Crystal	Space group	System	Method	Remark	Result	experiment
SrSn2Si2	P-3m1	-	GGA-PBE	-	E_form -0.11 eV/atom	-
Pb2RuTaO6	P4/mmm	-1% uniaxial strain along [001]	DFT-LDA	-	average DOS within approximately ±0.2 eV of the Fermi level 0.376 states/eV per atom; degree of spin polarisation around EF -21.44 %; largest atomic spin magnetic moment 0.549 μ_B	-
AgInO2 (silver indium oxide)	P3m1, #156	-	DFT-LDA	-	average volume per atom 15.4 Å^3/atom	AgInO2 (R-3m): volume 14.63 Å³/atom (diffraction)
CuAlW2O8	P2	-	GGA-PBE	-	average volume per atom 10.7 Å^3/atom	-
Ta4OsFe2Ir	R-3m	-	PET-OMat-S (machine-learned potential)	-	average volume per atom 15.6 Å^3/atom	-
ScAlN2	P3m1, #156	at 8 GPa	GGA-PBE	without LO-TO splitting	maximum zone-center phonon frequency (no LO-TO splitting) 687 cm⁻¹	-
CoAgCu2	Pmm2	-1.6% uniaxial strain along [001]	GGA-PBEsol	-	average DOS within approximately ±0.2 eV of the Fermi level 0.901 states/eV per atom; Fermi-surface average of vF 2.901 10⁵ m/s; degree of spin polarisation around EF -62.67 %; largest atomic spin magnetic moment 1.599 μ_B; E(ε) − E(0) 1.915 meV per atom	-
HfVNb2N4	P2/m, #10	-	GGA-PBEsol	-	E_form -1.38 eV/atom	-
ZnInGe	F-43m, #216	-	DFT-LDA	-	average volume per atom 21.3 Å^3/atom	-
NbW2MoSe8	Pmm2, #25	-2.4% uniaxial strain along [001]	PBE+D3(BJ)	doubtful: the average over energy may be far from the value at the Fermi level itself, and can even change the other way	average DOS within approximately ±0.4 eV of the Fermi level 0.273 states/eV per atom	-
MoTaTe4	P-6m2	-	rev-vdW-DF2	-	average volume per atom 26.1 Å^3/atom	-
Cu2CdSiSe4	I-4, #82	+2.4% biaxial strain in the (001) plane, other dimensions held	PET-OMAD-S (machine-learned potential)	-	E(ε) − E(0) 10.63 meV per atom; mean in-plane stress σ∥ (positive = tensile) 3.022 GPa	-
Sc2AgCu	P4mm, #99	-	DFT-LDA	-	average volume per atom 17.3 Å^3/atom	-
CaSnMoO6	P312, #149	-	GGA-PBEsol	doubtful	directionally averaged hole effective mass (harmonic mean) 4.048 m0	-
CdZnTe2	I-42d, #122	-	PET-MAD-S 1.6 (machine-learned potential)	-	average volume per atom 31.7 Å^3/atom	-
TiSi2GeO8	P-1, #2	at 16 GPa	GW (G0W0 from PBEsol)	-	theoretical smallest direct gap 4.083 eV	-
SnSSe	-	sheet	r2SCAN meta-GGA	doubtful	conduction band minimum below the vacuum level 5.84 eV	-
Ta2NbC3	Ima2, #46	-	WC	-	average volume per atom 12.0 Å^3/atom	-
Ni2SbBr	P-6m2, #187	at 10 GPa	DFT-LDA	-	average DOS within approximately ±0.2 eV of the Fermi level 0.451 states/eV per atom; Fermi-surface average of vF 4.973 10⁵ m/s	-
SnO2	P42/nmc	-	r2SCAN+rVV10	-	average volume per atom 11.2 Å^3/atom	SnO2 (P42/mnm): volume 11.91 Å³/atom (diffraction)
ZrNb2	Fmmm, #69	-	PET-OMAD-S (machine-learned potential)	-	average volume per atom 18.9 Å^3/atom	-
Ni3Bi4	C2/m	+2% biaxial strain in the (001) plane	SevenNet-l3i5 (machine-learned potential)	-	average volume per atom 21.5 Å^3/atom	-
tetragonal silicon(IV) sulfide	I-42d, #122	-	GW (G0W0 from PBE)	-	theoretical band gap 4.07 eV	-
Sn6S5Se	Amm2, #38	at 0.5 GPa	optB88-vdW	-	theoretical smallest direct gap 0.353 eV	-